Simulation summary

When Ba7W16O48Te (P1) is calculated with r²SCAN+U, the volume per atom is 15.4 Å³ per atom.

When BaCu2Te2 (Pnma) is calculated with r²SCAN+rVV10, the volume per atom is 25.3 Å³ per atom.

When FeGe8As7Te20 (Cm, #8) is calculated with r²SCAN+rVV10, the volume per atom is 27.0 Å³ per atom.

We ran r2SCAN on Gd3Rh2Tl3 (P-62m, #189) and found that its volume per atom is 23.6 Å³ per atom.

Experiment gives CdGeP2 (I-42d) a volume of 22.15 Å³/atom (diffraction). We ran r²SCANh on chalcopyrite CdGeP2 (I-42d, #122) and found that its volume per atom is 22.3 Å³ per atom.

When TiTaNb (Fmm2, #42) is calculated with r2SCAN, the volume per atom is 17.8 Å³ per atom.

When La2ZnSnO6 (P21/c) is calculated with r2SCAN, the volume per atom is 13.1 Å³ per atom.

When Ru16SnSi15 (Fm-3m, #225) is calculated with r2SCAN, the volume per atom is 12.7 Å³ per atom.